Computed values

crystal & space group & theory & result & measured \\
\hline
cadmium chloride (CdCl2) & No. 166 & HSEsol & unit-cell parameter a 3.825 Å; unit cell dimension c 18.950 Å & a = 3.854, c = 17.46 Å (hexagonal) \\
spinel CdIn2O4 & Fd-3m & rVV10 & unit-cell parameter a 9.342 Å & a = 9.166 Å (spinel, powder) \\
barium indium oxide BaIn2O4 & No. 14 & HSE06 & unit-cell parameter a 10.426 Å; length of lattice vector b 5.837 Å; unit cell dimension c 14.473 Å; interaxial angle β 110.29 degrees & - \\
Sc5Pb3 & P63/mcm & vdW-DF2 & unit-cell parameter a 8.721 Å; unit cell dimension c 6.321 Å & a = 8.467, c = 6.158 Å (diffraction) \\
clinopyroxene LiCrGe2O6 & No. 14 & RPBE & unit-cell parameter a 9.755 Å; length of lattice vector b 8.927 Å; unit cell dimension c 5.488 Å; interaxial angle β 102.76 degrees & a = 9.792, b = 8.715, c = 5.335 Å (monoclinic pyroxene, low-temperature, 2 K, neutron powder diffraction, on the paper's own axes) \\
monoclinic molybdenum dioxide & - & B3LYP & unit-cell parameter a 5.582 Å; length of lattice vector b 4.890 Å; unit cell dimension c 5.673 Å; interaxial angle β 119.61 degrees & a = 5.611, b = 4.856, c = 5.628 Å (monoclinic, on the paper's own axes) \\
Li3Al2 & R-3m & r²SCAN+D4 & unit-cell parameter a 4.438 Å; unit cell dimension c 14.090 Å & a = 4.508, c = 14.259 Å \\
C14 ScMn2 & P63/mmc & LAK & unit-cell parameter a 5.453 Å; unit cell dimension c 8.760 Å & a = 5.032, c = 8.253 Å (powder) \\
MnSO4 & Cmcm & r²SCAN & unit-cell parameter a 5.289 Å; length of lattice vector b 8.065 Å; unit cell dimension c 6.779 Å & a = 5.267, b = 8.046, c = 6.848 Å (diffraction, on the paper's own axes) \\
defect chalcopyrite mercury gallium selenide & - & r²SCAN0 & unit-cell parameter a 5.783 Å; unit cell dimension c 10.808 Å & a = 5.715, c = 10.78 Å (defect chalcopyrite, 298 K) \\
η-TiNi3 & P63/mmc & r²SCAN & unit-cell parameter a 5.051 Å; unit cell dimension c 8.231 Å & a = 5.101, c = 8.307 Å (D0_24) \\
α-tin & No. 227 & vdW-DF-cx & unit-cell parameter a 6.551 Å & a = 6.49 Å (grey, 293 K) \\